crystal  symmetry  case  theory  theoretical band gap [eV]  measured
monoclinic WHfO5  Pm, No. 6  at p = 5 GPa  GGA-PBEsol  1.59  -
α-NaS  -  uniaxial [11-20] strain of +3%, laterally clamped  GGA-PBE  0.82  -
TaNbC  P3m1  -  SCAN  0.00  -
cubic HfSr2GeO6  Fm-3m, No. 225  keeping the Sr2HfSnO6 lattice  B3LYP  5.33  -
rhombohedral WNb2Ta2Ge5  R-3m, No. 166  -  PW91  0.00  -
Ti3Al  P63/mmc  +3.6% shear strain between [0001] and [1-100]  HSEsol  0.00  unstrained Ti3Al (P63/mmc): band gap 0 eV (metallic, no gap)
cubic CdMg3Te4  P-43m, No. 215  shear strain of +1.12% between the [001] and [110] directions  GGA-PBE  1.74  CdMg3Te4 (alloy, F-43m): band gap 2.8 eV (film)
tetragonal Pb3SnO4  I4mm, No. 107  +2.4% equibiaxial strain in (001), other strain components zero  GW (G0W0 from PBE)  1.65  -
rhombohedral MgGeO3  R32, No. 155  at p = 4 GPa  HSE06@PBE  4.67  MgGeO3 (Pbca) at ambient pressure: optical gap 5.68 eV (polycrystal, 295 K, diffuse reflectance)
monoclinic NiIr2PtSi4  Pm, No. 6  -  GGA-PBEsol  0.00  -
tetragonal AuCs2AsI6  P4/mmm, No. 123  P4/mmm-ordered, unlike-pair fraction 33%  GGA-PBEsol  0.00  -
Mg3Al2O6  R3m  +0.8% biaxial strain in the (0001) plane  r2SCAN+D4  4.35  -